Within LDA, Na2TeF6 in P-31m (P-31m order with 67% unlike pairs) is found to have a cell volume per atom of 13.5 Å3/atom. Within r2SCAN+D3(BJ), Al2C6Cl10N2S4 in P-1 ([001] axis strained uniaxially by +1%) is found to have a cell volume per atom of 21.9 Å3/atom. As measured, unstrained Al2C6Cl10N2S4 (P-1) has a volume of 22.63 Å³/atom (293 K, diffraction). Within HSE, O3PbRu in Pnma (at p = 4 GPa) (remark: doubtful: the cell isn't fully relaxed) is found to have a cell volume per atom of 12.0 Å3/atom. ordered In0.6Al0.4Sb in C2/m was studied in PET-OMat-S (machine-learned potential), where its cell volume per atom equals 26.9 Å3/atom. Within GGA-PBEsol, Sn in Cmcm is found to have a cell volume per atom of 37.7 Å3/atom. As measured, Sn (I41/amd) has a volume of 27.05 Å³/atom (diffraction). Within LDA, Cl in I-43m is found to have a cell volume per atom of 34.9 Å3/atom. In experiments on Cl (Cmce), the volume is 27.89 Å³/atom (55 K, diffraction). Within HSE, scheelite-type BaMoO4 in I41/a (+3% biaxial strain in the (001) plane) is found to have a cell volume per atom of 17.3 Å3/atom. Measurements on unstrained BaMoO4 (I41/a) find a volume of 16.67 Å³/atom (298 K, diffraction). Within r²SCAN, Ba2In2O5 in Ima2 (-2% uniaxial strain along [010]) is found to have a cell volume per atom of 17.0 Å3/atom. Experiment gives unstrained Ba2In2O5 (Ima2) a volume of 16.97 Å³/atom (diffraction). Within MS0, AsCsP2Zn4 in P4/mmm is found to have a cell volume per atom of 22.1 Å3/atom. Within r²SCAN, CoRu in R-3m (at p = 9 GPa) is found to have a cell volume per atom of 11.6 Å3/atom. Co2Ga2Ir2RuZn in P4mm was studied in HSE, where its cell volume per atom equals 13.4 Å3/atom. Within MACE-MPA-0 (machine-learned potential), CsGaO2 in Fd-3m is found to have a cell volume per atom of 19.5 Å3/atom. Within r²SCAN, Co7Pd2 in P-62m is found to have a cell volume per atom of 11.9 Å3/atom. Within r2SCAN+SOC, AlK2O6Ta in Fm-3m ([001] axis strained uniaxially by -4.5%) is found to have a cell volume per atom of 11.6 Å3/atom. Within PET-OMat-S+D3(BJ) (machine-learned potential), C16H8N2 in P-1 (at p = 4 GPa) is found to have a cell volume per atom of 8.5 Å3/atom. As measured, C16H8N2 (P-1) at ambient pressure has a volume of 10.40 Å³/atom (293 K, diffraction). Within PET-MAD-S 1.6 (machine-learned potential), ordered SnS0.25Se0.25Te0.5 in Cmmm is found to have a cell volume per atom of 29.6 Å3/atom. Ba2Cu4Sn3Bi in P-4m2 (+1% biaxial strain in the (100) plane) was studied in r²SCAN, where its cell volume per atom equals 24.4 Å3/atom. Ca2CdPSb in Cmc2_1 was studied in GGA-PBEsol, where its cell volume per atom equals 25.9 Å3/atom. Al3Au7 in C2/m was studied in GGA-PBEsol, where its cell volume per atom equals 16.6 Å3/atom. Within GGA-PBEsol, ordered Rb1.5Na0.5AuAs in Pm is found to have a cell volume per atom of 30.0 Å3/atom. In4Ga2P3As3 in P3m1 was studied in GAM, where its cell volume per atom equals 26.6 Å3/atom. Within MACE-MPA-0 (machine-learned potential), MnIr2Zn in R-3m is found to have a cell volume per atom of 13.8 Å3/atom. Within GGA-PBEsol, ordered Co3Si0.5Ge1.5 in Cm ([001] axis strained uniaxially by -1.2%) is found to have a cell volume per atom of 12.1 Å3/atom. HgS7Zn6 in R3m was studied in r²SCAN, where its cell volume per atom equals 20.4 Å3/atom. Within GGA-PBEsol, NiO4Sr2 in I4/mmm (AFM, alternating (001) planes) is found to have a cell volume per atom of 12.5 Å3/atom. Within r²SCAN, RbKAuP in P21/m is found to have a cell volume per atom of 29.7 Å3/atom. CoNi2Hg in P4/mmm was studied in PET-OMat-S (machine-learned potential), where its cell volume per atom equals 13.3 Å3/atom. Within CHGNet 0.3.0+D3(BJ) (machine-learned potential), MgMoN2 in P63/mmc (+3% biaxial strain in the (0001) plane) is found to have a cell volume per atom of 9.9 Å3/atom. In the lab, unstrained MgMoN2 (P63/mmc) shows a volume of 9.68 Å³/atom (298 K, diffraction). Within r²SCAN, AlHfO6Ta in P4_2nm is found to have a cell volume per atom of 11.0 Å3/atom. Within PET-OMat-S (machine-learned potential), Pd2Ge in P63/mmc is found to have a cell volume per atom of 15.3 Å3/atom. Within HSE, Cu4Cd2HfSnS8 in Amm2 (+1.6% uniaxial strain along [100]) is found to have a cell volume per atom of 21.6 Å3/atom. Within optB88-vdW, Ir2RuSi2 in P-3m1 is found to have a cell volume per atom of 14.6 Å3/atom.